Calculated properties

trigonal TaWMoN3 (No. 156)
functional: LDA
mean density of states in a window of roughly ±0.4 eV centred on EF: 0.463 states/eV per atom

monoclinic HfSSe (No. 12), 2D sheet, thickness of 2 layers
functional: r²SCAN+D3(BJ)
direction-averaged hole mass mh (harmonic mean): 0.228 m_e

PbCdTe2 (R-3m), (11-20) surface, 8.8 Å film
functional: PBEsol
mean nearest-neighbour (NN) spacing: 2.860 Å
film thickness (nucleus to nucleus): 7.434 Å
shortest nearest-neighbor distance: 2.786 Å

monoclinic Sn4Si3Ge5 (No. 8)
functional: LDA
theoretical bandgap: 0.00 eV

trigonal lutetium(III) fluoride (LuF3) (No. 164), (10-10) surface, 13.4 Å thick
functional: PBEsol
ionisation energy: 8.69 eV

orthorhombic ordered Sn0.75Si0.25O2 (No. 65), neutral vacant O site (next to 3 Sn), calculated in a cell of 24 atoms
functional: MS2
theoretical widest gap in the density of states around EF: 1.795 eV
theoretical energy gap between occupied and unoccupied states: 1.795 eV

monoclinic ordered Ga0.25Al0.75As (No. 6), neutral O interstitial, 32-atom host supercell, chemical potentials taken from the elemental phases
functional: PBE
ΔEf: -1.57 eV

hexagonal lutecium (Lu) (No. 194)
functional: PET-OMAD-S (machine-learned potential)
volume: 27.0 Å^3/atom
measured: volume 29.69 Å³/atom (diffraction)

orthorhombic ordered Sn0.5Ge0.5O2 (No. 65)
functional: PBEsol
bulk modulus: 184 GPa

tetragonal Cs2SnICl5 (No. 107)
functional: PBE
conduction-band effective mass: 0.57 m_e

rhombohedral LiFe6Ge4(0001) slab (No. 166), 12.8 Å thick
functional: PBEsol
remark: doubtful
spin polarisation in the vicinity of the Fermi level: -38.32 %

monoclinic FeSbS(010) slab (No. 14), 5.8 Å thick
functional: LDA
remark: doubtful
electron affinity (EA): 4.73 eV